PBE0 gives Tl2O (P-3m1) (on the lattice of Cs2O) a calculated band gap of 1.68 eV. HSE06 predicts that MgNiCuSn (F-43m) has a calculated band gap of 0.00 eV. DD-r2SCANH gives F1 Mg2 N1 (R-3m, No. 166) a calculated band gap of 2.99 eV. HISS predicts that B4 Ni3 Rh3 Sc2 (Cmmm, No. 65) has a calculated band gap of 0.00 eV. HSE06 gives Cr1 F6 In1 Pb1 (P3, No. 143) a calculated band gap of 3.28 eV. HISS+SOC gives As2 Ba1 Mg1 Sr1 (Cmc21, No. 36) (P = 2 GPa) a calculated band gap of 1.61 eV. r2SCAN predicts that Co1 Pd2 Si6 (P-3m1, No. 164) has a calculated band gap of 0.00 eV. mBEEF predicts that Mo1 Pb1 Sn1 (Ima2, No. 46) has a calculated band gap of 0.00 eV. HSE06 gives O4 Si1 Sn1 (I-4, No. 82) (+4.5% equibiaxial strain in (001), other strain components zero) a calculated band gap of 5.15 eV. mBEEF gives Si5 Sr3 (P-62m, No. 189) a calculated band gap of 0.00 eV. HSE03+SOC predicts that Hf2 N6 Ti3 Zr1 (C2/m, No. 12) has a calculated band gap of 0.00 eV. PBEsol gives Mo1 Ta5 (P-3m1, No. 164) a calculated band gap of 0.00 eV. PBEsol gives Ni1 Ru2 (P-3m1, No. 164) ((0001) in-plane biaxial strain of +1.6%) a calculated band gap of 0.00 eV. r2SCANh gives F6 Fe1 In1 (P-1, No. 2) a calculated band gap of 4.19 eV. HSE06 predicts that Ag1 Ga1 Te2 (P3m1, No. 156) has a calculated band gap of 0.00 eV. In the lab, Ag1 Ga1 Te2 (chalcopyrite, I-42d) shows a band gap of 1.32 eV (direct). HSE06 predicts that SbBPAs (Pmm2) has a calculated band gap of 0.00 eV. HSE06 gives K3 Na1 S4 Ti1 (P-43m, No. 215) (fixed NaAg3TiS4 cell) a calculated band gap of 2.40 eV. HSE06 gives KHI2 (I4/mcm) a calculated band gap of 4.75 eV. evGW0@r2SCAN gives AgLi2LaP2 (P-3m1) (+3% uniaxial strain along [0001], other dimensions held) a calculated band gap of 0.66 eV. PBEsol+DMFT predicts that F2 Fe2 O1 Pb2 S2 (I4/mmm, No. 139) (-3% equibiaxial strain in (001), other strain components zero) has a calculated band gap of 1.32 eV. HSE06 gives Ag2 Pb1 Se2 (P-3m1, No. 164) a calculated band gap of 0.99 eV. r2SCAN gives NbV5 (Cmmm) a calculated band gap of 0.00 eV. HSE06 gives O3 Sn1 Sr1 (Cmcm, No. 63) (uniaxially strained by -0.8% along [100]) a calculated band gap of 4.19 eV. In experiments on unstrained O3 Sn1 Sr1 (Pnma), the band gap is 3.9 eV (powder, 295 K, UV-Vis-NIR reflectance). MS2 predicts that half-Heusler HfCoBi (F-43m, No. 216) has a calculated band gap of 1.04 eV.